First-principles data

HSE06 run on KC3H3O4N2·H2O (space group Pnnm) finished: calculated minimum direct band gap = 4.89 eV
HSE06 run on CaMgO6Pb2 (space group Pmn2_1) finished: calculated E_gap = 1.70 eV
r2SCANh run on GdO48Sn22Ta (space group Cmm2) (remark: the magnetic order is undecided) finished: largest atomic magnetic moment = 6.83 μ_B, saturation magnetisation μ_0M_s = 0.09 T
r²SCAN run on Ni2PSi (space group Pbca) finished: K0 = 174 GPa
derived from a search for surface states (r2SCAN+rVV10) run on AsCl3Sr3 (space group Pm-3m) finished: bulk bandgap retention at the surface with a semilocal functional = 88 %
r2SCAN+rVV10 run on NaTaB3 (space group R-3m) finished: V/N = 11.5 Å³ per atom
PBEsol run on BiCdZnO2(PO4) (space group Pnma), (301) surface finished: γ_surf = 0.67 J m-2
HSE06 run on Gd2MgO6Zr (space group P2_1/c) finished: calculated minimum direct band gap = 6.28 eV, density = 7.02 g/cc, formation energy ΔEcp relative to the most competing phases = 39 meV/atom
HSE06 run on S2Sn (space group P-3) finished: calculated minimum direct band gap = 2.41 eV; vs observed: S2Sn (P-3m1): smallest direct gap = 2.88 eV (optical measurement)
G₀W₀@r2SCAN (with r2SCAN's spin-orbit coupling added) run on Al2O4Sn (space group Ama2) finished: smallest direct bandgap in single-shot GW (G₀W₀) with spin–orbit effects = 5.92 eV, lowest direct bandgap relative to the fundamental bandgap (one-shot GW with spin-orbit interaction) = 0.04 eV
r²SCAN run on As4BeGe2Zn (space group I-4) finished: density = 5.10 g/cc, formation energy ΔEcp relative to the most competing phases = 9 meV/atom, E_coh = 3.29 eV/atom
r²SCAN run on Ba8Cu12O25Y4 (space group Pmmm), O self-interstitial (O_i) finished: interstitial oxygen binding energy = 1.05 eV, lattice volume expansion due to a single oxygen interstitial = 0.3 Å3, change in total magnetization of the cell upon insertion of one O atom = 0.00 μ_B, magnitude of the volume change on inserting one O atom = 0.3 Å3
r²SCAN run on LiCo2Al (space group I4/mmm) finished: formation energy per atom = -0.07 eV/atom
HSE06 run on AlHgKPdS4 (space group I-4) finished: V/N = 22.4 Å³ per atom
r2SCAN+rVV10 run on Ca5F6NO5WY (10-2) (space group P1) finished: γ_surf = 0.92 J m-2
r2SCAN+rVV10 run on KCu3Ge4Si3S12 (space group P-43n) finished: calculated E_gap = 2.38 eV